| formula | space group | system | theory | remark | result | measured |
|---|---|---|---|---|---|---|
| C10H16N2Se2 | P-1, triclinic | 1 GPa | rVV10 | - | hole effective mass mh* harmonically averaged over directions 2.106 m_0 | - |
| MnRbSb | P4/nmm, tetragonal | - | DFT (LDA) | not the ground state | density of states N(E) averaged over approximately EF ± 0.2 eV 0.784 states/eV per atom; degree of spin polarisation around EF -17.40 %; highest spin magnetic moment among all atomic sites 3.639 Bohr magnetons | ordered moment 4.22 μB (powder, for Mn, 9.9 K, neutron diffraction) |
| Ge2PbCl7F | Cm, monoclinic | with the lattice vectors of Ge2SnCl7F | rev-vdW-DF2 | - | hole effective mass mh* harmonically averaged over directions 1.368 m_0 | - |
| Ga5AlSb4As2 | Cm | - | DFT-r2SCAN | - | calculated E_gap 0.38 eV | - |
| ordered Hf2.5Zr0.5Se4 | P1, triclinic | -0.5% [001] uniaxial strain | DFT-r2SCAN | - | a 7.296 Å; cell parameter along the b axis 7.334 Å; c 7.391 Å; density 8.727 g cm⁻³; average nearest-neighbor distance 2.666 Å; distance from selenium to the closest atom in its first coordination shell 2.629 Å | - |
| Cd3HgTe4 | Fmm2 | +0.75% uniaxial strain along [110] | DFT-HSE06 | - | calculated minimum direct band gap 1.060 eV; hole effective mass mh* harmonically averaged over directions 0.176 m_0 | Cd0.75Hg0.25Te (alloy, F-43m): optical gap 1.03 eV (film, electrodeposited, annealed at 300 C, optical absorption) |
| BiScO3 | Cc, monoclinic | [001] axis strained by +1.5%, remaining dimensions unchanged | DFT-PBEsol | - | calculated minimum direct band gap 2.817 eV | - |
| ZnMnLa2As2S2 | P-4m2, tetragonal | under biaxial strain of +1% in the (100) plane, other dimensions fixed | HSEsol | - | highest spin magnetic moment among all atomic sites 4.245 Bohr magnetons | - |
| Mo3Ni2O8 | P6_3mc, hexagonal | - | DFT-r2SCAN | doubtful: a label or description may not fit the structure that was computed | average volume per atom 11.2 Å³ per atom | - |
| GaTa2C MAX phase | - | +2.25% [1-100] uniaxial strain | DFT (LDA) | - | density of states N(E) averaged over approximately EF ± 0.2 eV 0.407 states/eV per atom | - |
| ZnHgMg2S4 | Cm, monoclinic | - | PBEsol+D3(BJ) | - | average volume per atom 21.7 Å³ per atom | - |
| CO2 | P4_2/mnm, tetragonal | 2 GPa | DFT (LDA) | doubtful | hole effective mass mh* harmonically averaged over directions 2.204 m_0 | - |
| PtHf2S2Se4 | Cm, monoclinic | - | HSE06+D3(BJ) | - | me* 1.32 m_0 | - |
| Ti2Al2O7 | C2/c, monoclinic | +0.75% [001] uniaxial strain | DFT-PBEsol | doubtful | hole effective mass mh* harmonically averaged over directions 2.560 m_0 | - |
| Rh4AlHf5 | P4/mmm, tetragonal | 1.5 GPa | DFT-PBEsol | - | average volume per atom 17.0 Å³ per atom | - |
| C5H8N4O4 | Cc, monoclinic | - | optB88-vdW | - | hole effective mass mh* harmonically averaged over directions 3.537 m_0 | - |
| CoPd | R-3m | at 3 GPa | DFT (LDA) | - | net magnetization 1.06 μB per atom | CoPd (alloy, Fm-3m) at ambient pressure: saturation moment per atom 1.165 μB (magnetic induction) |
| hexagonal HfB2 | - | +1% [0001] uniaxial strain | AM05 | - | average volume per atom 9.8 Å³ per atom | unstrained HfB2 (P6/mmm): volume 9.90 Å³/atom (diffraction) |
| ZnMn2TiO6 | R3 | +0.75% biaxial strain in the (0001) plane | DFT-PBEsol | doubtful | me* 1.94 m_0 | - |
| YAgPo2 | Imma, orthorhombic | - | DFT-r2SCAN | - | calculated E_gap 0.00 eV | - |
| LaNaK2F6 | I4/m, tetragonal | biaxially strained by +0.75% in the (001) plane | SevenNet-l3i5 (machine-learned potential) | - | average volume per atom 18.9 Å³ per atom | - |
| Zr2IrCo3Si4 | P-4m2 | - | SG4 | - | density of states N(E) averaged over approximately EF ± 0.2 eV 0.537 states/eV per atom | - |
| CuCo2NbTi | P4_2/mnm, tetragonal | - | PET-OMat-S (machine-learned potential) | - | formation energy from the elements -0.14 eV per atom | - |
| TcCsCl6 | R-3m, rhombohedral | - | DFT-r2SCAN | - | average volume per atom 29.7 Å³ per atom | - |